DFT results

In experiments on U3O8 (Amm2), the band gap is 1.89 eV (film, UV-vis spectroscopy). According to hybrid DFT (HSE06), U₃O₈ (P6̄2m) (P6̄2m before relaxation) (remark: doubtful) has a calculated bandgap of 0.0 eV.
According to hybrid DFT (HSE06), Lu6Se5 (C2/m) (+1.6% biaxial strain in the (001) plane) has a calculated bandgap of 0.0 eV.
According to RS-DDH, ScYSe₂O₆F₂ (Pm) (+1.6% (010) biaxial strain) has a calculated bandgap of 6.5 eV.
At the MS2 level, YbKS₂ (P6₃/mmc) (remark: 4f levels left out) shows a calculated bandgap of 2.7 eV.
At the DFT (r2SCAN) level, Cu₅AgNi (R3m) ((0001) in-plane biaxial strain of +2%, no out-of-plane cell relaxation) shows a calculated bandgap of 0.0 eV.
At the hybrid DFT (HSE06) level, HgAg₂GeS₂Te₂ (Aem2) shows a calculated bandgap of 1.0 eV.
According to DFT-PBEsol, Ni₃RuY₄ (I4/mmm) ((001) in-plane biaxial strain of +1.5%, no out-of-plane cell relaxation) has a calculated bandgap of 0.0 eV.
At the DFT-PBEsol level, ordered La₂Y₂Sn₀.₅Ge₁.₅O (Amm2) shows a calculated bandgap of 0.0 eV.
According to hybrid DFT (HSE06), Ga₂B₃N₃P₂ (I4̄m2) (at p = 9 GPa) has a calculated bandgap of 0.0 eV.
At the B3PW91 level, NbK₂FrO₄ (I4̄2m) (sheared by +3% between the [110] and [001] axes) shows a calculated bandgap of 5.5 eV.
Measurements on SiC (4H) find a band gap of 3.2 eV (approximate value). According to PBEsol+D3(BJ), SiC (P3m1) has a calculated bandgap of 1.6 eV.
At the hybrid DFT (HSE06) level, Ag₃PdLa₄ (Pmm2) (-1.5% (001) biaxial strain) shows a calculated bandgap of 0.0 eV.
According to DFT (r2SCAN), WHgO₄ (I4₁/a) has a calculated bandgap of 2.3 eV.
According to BEEF-vdW, C13H17F2N5O2Pt (P-1) has a calculated bandgap of 1.4 eV.
According to HSE06+D3, ZrTiSe2H2Br2 (R3m) (-2.25% biaxial strain in the (0001) plane) has a calculated bandgap of 2.0 eV.
When unstrained RhTeCl (C2/m) is measured, the band gap is 0.7 eV (295 K, transmission EELS excitation onset). At the r2SCAN+D3(BJ) level, RhTeCl (C2/m) (sheared by +2.4% between the [001] and [010] axes) shows a calculated bandgap of 0.9 eV.
According to DFT-PBEsol, In₆N₄PAs (P3m1) (at p = 4 GPa) has a calculated bandgap of 0.0 eV.
According to hybrid DFT (HSE06), DyKO₂ (R3̄m) has a calculated bandgap of 0.0 eV.
According to PBEsol+D3(BJ), C₁₈H₁₀F₂N₂ (P2₁/c) has a calculated bandgap of 2.1 eV.
At the DD-PBE0 level, YIn3AlN5 (Imm2) shows a calculated bandgap of 1.3 eV.
At the hybrid DFT (HSE06) level, CoScC₂ (P4/nmm) shows a calculated bandgap of 0.0 eV.
According to hybrid DFT (HSE06), CsAgAu2Se2 (C2/m) (C2/m order with 67% unlike pairs) has a calculated bandgap of 2.6 eV.
At the hybrid DFT (HSE06) level, NiCo₃Mn₄ (Amm2) shows a calculated bandgap of 0.0 eV.
At the r2SCANh level, C₁₀H₆S₂ (P1̄) (at p = 0.5 GPa) shows a calculated bandgap of 3.2 eV.